Computed values

According to PBEsol, 3C-silver (remark: doubtful) has a bulk modulus of 120 GPa. As measured, Ag (Fm-3m) has a bulk modulus of 100 GPa (approximate value).
At the PBEsol level, ordered Mg₀.₅Zn₀.₅Se in No. 156 shows a hole mass (harmonic mean over directions) of 0.358 m_e, a shear modulus (Hill average) of 19.20 GPa, a Young's modulus (Hill average) of 51.59 GPa, an elastic constant C11 of 82.80 GPa and an elastic constant C12 of 43.13 GPa.
According to MACE-MPA-0 (machine-learned potential), Sr₂HfRuO₆ in No. 12 (remark: without LO-TO splitting) has a highest zone-center phonon of 727 cm-1.
According to LDA, a 2D slab of tin monoxide has an ionization potential of 5.60 eV.
At the PET-OMAD-S+D3(BJ) (machine-learned potential) level, silver carbonate in No. 11 (ε_biax = +3% in the (100) plane) (remark: without LO-TO splitting) shows a highest zone-center phonon of 1475 cm-1.
According to PBEsol, ordered ZnS₀.₅Se₀.₅ in No. 115 has a volume of 20.8 Å³/atom.
At the vdW-DF2 level, GeTiO₃ in No. 148 (ε_biax = -1% in the (0001) plane) shows a volume of 15.0 Å³/atom.
According to PBE, PtPdSi4 in R-3m has a density of 7.337 g/cm³, a mean distance to the nearest neighbour of 2.519 Å, a lattice constant a of 4.358 Å, a lattice constant c of 17.08 Å and a mean distance from the Si site to its 8 nearest neighbours of 2.652 Å.
According to PBE, Al6PAs3Sb2 in Cm (at 4 GPa) (remark: doubtful) has a hole mass (harmonic mean over directions) of 0.352 m_e.
According to LDA, W₂ReO₉ in No. 164 has a density of states within about 0.4 eV of the Fermi level of 0.132 states/eV per atom.
At the PBEsol+D3(BJ) level, NaTl-type LiZn in No. 227 (remark: without LO-TO splitting) shows a highest zone-center phonon of 449 cm-1.
At the HSE06 level, thallium chloride in No. 225 shows a computed band gap of 3.17 eV. Experiment gives TlCl (cubic, Pm-3m) a band gap of 3.2 eV.
According to PBE, ordered Ta₀.₄Nb₀.₆N in No. 8 (ε_biax = +2% in the (001) plane) has a lattice constant a of 12.89 Å, a lattice constant b of 3.017 Å, a lattice constant c of 5.813 Å, a density of 10.49 g/cm³, a mean distance to the nearest neighbour of 2.218 Å and a shortest distance from Nb to its first shell of neighbours of 2.216 Å.
According to PBEsol, Ta₂NbCN₂ in No. 156 has a resistivity times mean free path, ρλ (along c) of 85.89 10⁻¹⁶ Ω m².
According to PBE, CdMnS₂ in No. 8 (with the lattice vectors of CdZnS₂) has a largest spin moment on one atom of 4.142 μB.
According to PET-OMat-S (machine-learned potential), CdZnTe2 in P3m1 has a volume of 32.9 Å³/atom.
According to HSE06@PBE, BYNO in No. 225 (ε_biax = +2% in the (111) plane) has a computed band gap of 4.68 eV. Experiment gives unstrained Ba2YNbO6 (Fm-3m) a band gap of 3.8 eV (powder, diffuse reflectance).
According to PBEsol, RhCuAl2 in P4/mmm (+1% biaxial strain in the (001) plane) (remark: without LO-TO splitting) has a highest zone-center phonon of 369 cm-1.
At the CHGNet 0.3.0 (machine-learned potential) level, ordered ZnSe₀.₅Te₀.₅ in No. 160 shows a volume of 26.6 Å³/atom.
According to PBEsol, Li2NbAsO6 in R3 (+1.5% uniaxial strain along [0001]) has a volume of 10.4 Å³/atom.
At the PBE level, ordered Mg₀.₅Cd₀.₂₅Zn₀.₂₅Se in No. 6 (uniaxially strained by -2% along [100]) shows an energy relative to the unstrained cell of 2.062 meV/atom and a uniaxial stress, positive in tension of -1.217 GPa.
At the MACE-MPA-0 (machine-learned potential) level, AlSbO₃ in No. 221 shows a volume of 10.9 Å³/atom.
At the r2SCAN level, cubic scandium oxide (under +2.25% shear between [001] and [110]) (remark: doubtful) shows a hole mass (harmonic mean over directions) of 1.729 m_e.
At the r2SCAN level, MoB2 in P63/mmc (+2.25% uniaxial strain along [1-100]) shows a computed band gap of 0.00 eV. As measured, unstrained MoB2 (phase not stated) has a band gap of 0 eV (a metal, no gap).